Simulation summary

| formula | symmetry | case | theory | remark | result | experiment |
|---|---|---|---|---|---|---|
| RuGe | P63/mmc | starting from the NiAs-type structure | PBE | doubtful: it includes the strain energy of another functional's geometry | formation energy -0.09 eV/atom | - |
| Tl2Pb2CuO6 | I4/mmm | at 7.5 GPa | r2SCAN | - | average volume per atom 14.0 Å³ per atom | - |
| CaSrHfSnO6 | Pmmm | - | HSE06@PBE | - | calculated bandgap 5.34 eV | - |
| Mg4SSeTe2 | P4/mmm | - | PBE | - | density 4.141 g/cm^3; ⟨d_NN⟩ 2.770 angstrom; unit cell dimension a 4.038 angstrom; cell parameter along the c axis 11.39 angstrom; average nearest-neighbor distance at the 6-coordinate Mg site 2.855 angstrom | - |
| α-cristobalite SiO2 | P41212 | -1.5% uniaxial strain along [001] | SevenNet-0 (machine-learned potential) | without LO-TO splitting | maximum zone-center phonon frequency (no LO-TO splitting) 1161 cm^-1 | unstrained SiO2 (P41212): highest zone-centre phonon 1196 cm⁻¹ (powder, infrared spectroscopy) |
| RhAl2Ni | P3m1 | - | PET-OMat-S (machine-learned potential) | - | bulk modulus B_0 141 GPa | - |
| TlGaTe2 | I4/mcm | -4.5% uniaxial deformation along [001], cell otherwise fixed | MACE-MPA-0 (machine-learned potential) | - | strain energy E_s 14.27 meV per atom; stress along the uniaxial loading direction (positive for tension) -3.097 GPa | - |
| In2AlSbAs2 | I-4m2 | - | PBE | - | average volume per atom 29.5 Å³ per atom | - |